At the r2SCAN meta-GGA level, MoN in P6₃/mmc, no. 194 (applied [0001]–[112̄0] shear of +1.5%) shows a DOS near EF (about ±0.2 eV) of 0.361 states/eV per atom, a strain energy Es of 1.629 meV atom⁻¹ and a shear component of the stress tensor of 3.483 GPa.
At the r2SCAN+rVV10 level, MnPdPtO6 in P-31c shows a ΔHf of -1.03 eV per atom.
According to rev-vdW-DF2, HfTi₂Te₆ in P3̄1m, no. 162 ((0001) in-plane biaxial strain of +1.2%) (remark: doubtful: the average over energy may be far from the value at the Fermi level itself, and can even change the other way) has a DOS near EF (about ±0.2 eV) of 0.483 states/eV per atom.
According to LAK, CsRb₂Ag₃As₂ in R3̄m, no. 166 ((0001) in-plane biaxial strain of -4.5%) has an electron band mass of 0.29 mₑ.
At the r2SCAN+rVV10 level, Ti₅Fe₄Au in P4/mmm, no. 123 shows a DOS near EF (about ±0.2 eV) of 0.423 states/eV per atom.
At the r2SCAN meta-GGA level, MgCrCl₆ in R3̄, no. 148 shows a DOS near EF (about ±0.2 eV) of 0.474 states/eV per atom, a DOS spin polarization near EF of 99.24 % and a largest single-site spin moment (m_max) of 2.363 μ_B.
At the HSE06 hybrid DFT level, Sr2RuFeO6 in C2/m shows a b of 5.532 Å, a unit-cell parameter c of 5.562 Å, a density of 5.916 g/cm3, a mean nearest-neighbour (NN) spacing of 2.067 Å, an angle between the a and c axes of the conventional cell of 125.4 deg and a shortest O nearest-neighbour distance of 1.936 Å.
At the DFT (PBEsol) level, NaH in Fm-3m shows a K0 of 24 GPa. In the lab, NaH (Fm-3m) shows a bulk modulus of 19.4 GPa (powder, high-pressure X-ray diffraction).
According to HSE03, CoSi2 in C2/m (on the lattice of CoGe2) has a computed band gap of 0.00 eV.
According to SevenNet-l3i5 (machine-learned potential), Rh₈Au in I4/mmm, no. 139 has a ΔHf of 0.03 eV per atom.
According to r2SCAN+rVV10, C₂₀H₁₀N₂ in P1̄, no. 2 has a mh* (harmonic average over directions) of 3.001 mₑ.
According to MS-B86bl, MnCo₂Tl₃ in P4/mmm, no. 123 has a DOS near EF (about ±0.2 eV) of 0.808 states/eV per atom, a DOS spin polarization near EF of -59.79 % and a largest single-site spin moment (m_max) of 3.697 μ_B.
According to OFR2, Ta4WC4 in I4/m (remark: doubtful: it includes the strain energy of another functional's geometry) has a ΔHf of -0.60 eV per atom.
At the WC level, TiC in P6̄m2, no. 187 (at the lattice parameters of MoC) (remark: doubtful) shows a mean carrier speed at the Fermi energy of 2.953 10⁵ m/s.
At the PET-OMat-S (machine-learned potential) level, MnN in I4/mmm (-2% biaxial strain in the (100) plane) shows a cell volume per atom of 8.1 Å³/atom.
At the r2SCAN meta-GGA level, Co₂Cu₅Ni₅ in C2/m, no. 12 (under biaxial strain of +1.5% in the (001) plane, other dimensions fixed) shows a mean nearest-neighbour (NN) spacing of 2.486 Å, a shortest Cu nearest-neighbour distance of 2.490 Å and a longest Cu–neighbour distance in the first coordination sphere of 2.599 Å.